Compound  Symmetry  expt.  Theory  Remark  Result
MnBaSbF  P4/nmm, tetragonal  -  PBEsol+U  -  high-frequency dielectric constant 7.60; lattice contribution to the static dielectric constant 7.23; index of refraction 2.76; birefringence 0.589; normal-incidence reflectance below the band gap 0.219; electronic polarizability 16.0 Å³ per formula unit
europium gold oxide (Eu3AuO6)  P-1, triclinic  -  PBEsol+U  -  high-frequency dielectric constant 5.28; lattice contribution to the static dielectric constant 11.5; index of refraction 2.30; birefringence 0.328; normal-incidence reflectance below the band gap 0.155; electronic polarizability 19.7 Å³ per formula unit
V2Cu3PbO8Cl2  Ibam, orthorhombic  refractive index 2.29 (leningradite, single crystal, at 589 nm, middle principal value)  HSE06  -  high-frequency dielectric constant 4.41; index of refraction 2.10; birefringence 0.131; normal-incidence reflectance below the band gap 0.126; electronic polarizability 29.3 Å³ per formula unit
lanthanum magnesium phosphide (LaMg3P3)  P6_3/mmc, hexagonal  -  r²SCAN  has imaginary modes  high-frequency dielectric constant 8.18; index of refraction 2.86; birefringence 0.080; normal-incidence reflectance below the band gap 0.232; electronic polarizability 27.8 Å³ per formula unit; ωLO,max 441 cm^-1
SnO2  Pbcn  SnO2 (cassiterite, P42/mnm): size of the birefringence 0.1 (single crystal, at 589 nm); SnO2 (rutile, P42/mnm): electronic permittivity 3.9, refractive index 2.006  r²SCAN  -  high-frequency dielectric constant 4.15; lattice contribution to the static dielectric constant 7.13; index of refraction 2.04; birefringence 0.059; normal-incidence reflectance below the band gap 0.117; electronic polarizability 4.41 Å³ per formula unit
YFeF5  C2/c  -  r2SCAN+U and HSE06  -  high-frequency dielectric constant 2.14; lattice contribution to the static dielectric constant 5.19; index of refraction 1.46; birefringence 0.013; normal-incidence reflectance below the band gap 0.035; electronic polarizability 6.91 Å³ per formula unit
barium strontium ruthenium oxide (Ba3SrRu2O9)  C2/c, monoclinic  -  HSE06  -  high-frequency dielectric constant 4.45; index of refraction 2.11; birefringence 0.095; normal-incidence reflectance below the band gap 0.127; electronic polarizability 29.8 Å³ per formula unit
β-UNiO4  -  -  r2SCAN+U and HSE06  -  high-frequency dielectric constant 5.06; lattice contribution to the static dielectric constant 9.86; index of refraction 2.25; birefringence 0.330; normal-incidence reflectance below the band gap 0.148; electronic polarizability 9.98 Å³ per formula unit
M-type LuTaO4  C2/c  LuTaO4 (M'-type fergusonite, P2/a, P2/c): electronic permittivity 4.18 (ceramic, 300 K, infrared reflectivity fit)  r²SCAN  -  high-frequency dielectric constant 4.41; lattice contribution to the static dielectric constant 14.8; index of refraction 2.10; birefringence 0.120; normal-incidence reflectance below the band gap 0.126; electronic polarizability 9.01 Å³ per formula unit
CdAg2SiTeSe3  Cm, monoclinic  -  HSE06  -  high-frequency dielectric constant 7.03; index of refraction 2.65; birefringence 0.076; normal-incidence reflectance below the band gap 0.205; electronic polarizability 33.8 Å³ per formula unit
Sr2Co(OH)6  P21/c  -  r2SCAN+U and HSE06  -  high-frequency dielectric constant 2.89; lattice contribution to the static dielectric constant 8.84; index of refraction 1.70; birefringence 0.007; normal-incidence reflectance below the band gap 0.067; electronic polarizability 13.2 Å³ per formula unit
barium titanium oxide (Ba4Ti3O10)  Fmm2, orthorhombic  -  HSE06  -  high-frequency dielectric constant 4.61; index of refraction 2.15; birefringence 0.053; normal-incidence reflectance below the band gap 0.133; electronic polarizability 31.0 Å³ per formula unit
silver zinc scandium fluoride (Ag2ZnScF7)  Imm2, orthorhombic  -  r²SCAN  has imaginary modes  high-frequency dielectric constant 2.60; index of refraction 1.61; birefringence 0.019; normal-incidence reflectance below the band gap 0.055; electronic polarizability 12.8 Å³ per formula unit; ωLO,max 582 cm^-1
nickel scandium chloride (NiSc7Cl12)  R-3, rhombohedral  -  HSE06  -  high-frequency dielectric constant 5.31; index of refraction 2.30; birefringence 0.254; normal-incidence reflectance below the band gap 0.156; electronic polarizability 64.9 Å³ per formula unit
CsReOF6  P21/c  -  HSE06  -  high-frequency dielectric constant 2.27; index of refraction 1.51; birefringence 0.009; normal-incidence reflectance below the band gap 0.041; electronic polarizability 10.9 Å³ per formula unit
La3AsS6  Cmc2_1, orthorhombic  -  r2SCAN and r2SCAN+rVV10  -  high-frequency dielectric constant 6.13; lattice contribution to the static dielectric constant 7.28; index of refraction 2.48; birefringence 0.039; normal-incidence reflectance below the band gap 0.180; electronic polarizability 40.7 Å³ per formula unit
barium zinc oxide (Ba2ZnO3)  C2/c, monoclinic  -  r²SCAN  -  high-frequency dielectric constant 3.89; lattice contribution to the static dielectric constant 11.6; index of refraction 1.97; birefringence 0.023; normal-incidence reflectance below the band gap 0.107; electronic polarizability 12.9 Å³ per formula unit
PdSiS3  C2/m, monoclinic  -  r2SCAN and r2SCAN+rVV10  -  high-frequency dielectric constant 6.56; lattice contribution to the static dielectric constant 0.96; index of refraction 2.56; birefringence 0.771; normal-incidence reflectance below the band gap 0.192; electronic polarizability 16.1 Å³ per formula unit
potassium hexabromostannate  P4/mnc, tetragonal  -  r2SCAN and r2SCAN+rVV10  has imaginary modes  high-frequency dielectric constant 3.42; lattice contribution to the static dielectric constant 4.83; index of refraction 1.85; birefringence 0.038; normal-incidence reflectance below the band gap 0.089; electronic polarizability 30.4 Å³ per formula unit
gamma-PdCl2  P21/c  refractive index 2.04 (monoclinic, at 589 nm, middle principal value)  r2SCAN and r2SCAN+rVV10  -  high-frequency dielectric constant 6.00; lattice contribution to the static dielectric constant 0.32; index of refraction 2.45; birefringence 0.843; normal-incidence reflectance below the band gap 0.177; electronic polarizability 9.70 Å³ per formula unit
Ni(NO3)2·2H2O  P21/c  -  HSE06  -  high-frequency dielectric constant 2.58; index of refraction 1.60; birefringence 0.157; normal-incidence reflectance below the band gap 0.054; electronic polarizability 11.2 Å³ per formula unit
pyrochlore erbium titanate  -  -  HSE06  -  high-frequency dielectric constant 4.87; index of refraction 2.21; birefringence 0.000; normal-incidence reflectance below the band gap 0.142; electronic polarizability 17.0 Å³ per formula unit
Ni3Se4O10Cl2  C2/m  -  HSE06  -  high-frequency dielectric constant 3.57; index of refraction 1.89; birefringence 0.192; normal-incidence reflectance below the band gap 0.095; electronic polarizability 30.6 Å³ per formula unit
magnesium indium vanadium oxide (Mg2InVO6)  R3, rhombohedral  -  HSE06  -  high-frequency dielectric constant 4.58; index of refraction 2.14; birefringence 0.061; normal-incidence reflectance below the band gap 0.132; electronic polarizability 13.8 Å³ per formula unit